Calculated properties

Compound; Symmetry; observed; Functional; Remark; Result
Heusler Pd2MnAl; Fm-3m; Pd2MnAl (cubic, Pm-3m): ordered moment 4.4 μB (for Mn, 4.2 K); r2SCAN meta-GGA; the magnetic order is undecided; "largest atomic moment 4.07 μB; magnetisation 0.88 T; size of the spin polarisation at Fermi level 19 %; lead of parallel spins over the best other order 0.0 meV per magnetic atom"
terbium chromate(V) (TbCrO4); #88; ordered moment 8.97 μB (for Tb, 2 K, neutron powder diffraction); r²SCAN+U; "4f moments left out; the magnetic order is undecided"; "largest atomic moment 0.80 μB; magnetisation 0.00 T; lead of parallel spins over the best other order 0.0 meV per magnetic atom"
ThCo2Sn2; P4/nmm; -; r2SCAN meta-GGA; -; "largest atomic moment 1.36 μB; magnetisation 0.00 T; size of the spin polarisation at Fermi level 0.00 %"
RuZn6; #200; -; r2SCAN meta-GGA; -; "largest atomic moment 0.57 μB; magnetisation 0.07 T; size of the spin polarisation at Fermi level 17 %; lead of parallel spins over the best other order 12 meV per magnetic atom"
TiMnFe4; #216; -; r2SCAN meta-GGA; -; "largest atomic moment 3.64 μB; magnetisation 1.71 T; size of the spin polarisation at Fermi level 70 %; lead of parallel spins over the best other order 136 meV per magnetic atom"
Sc4Ga2O; Fd-3m; -; r2SCAN meta-GGA; -; "largest atomic moment 0.26 μB; magnetisation 0.17 T; size of the spin polarisation at Fermi level 18 %; lead of parallel spins over the best other order 10 meV per magnetic atom"
MgTiMoSe4; #8; -; r2SCAN meta-GGA; the magnetic order is undecided; "largest atomic moment 0.13 μB; magnetisation 0.02 T; size of the spin polarisation at Fermi level 16 %; lead of parallel spins over the best other order 0.0 meV per magnetic atom"
Bi2NiO6; #136; -; r2SCAN meta-GGA; -; "largest atomic moment 1.59 μB; magnetisation 0.00 T; lead of parallel spins over the best other order -17 meV per magnetic atom"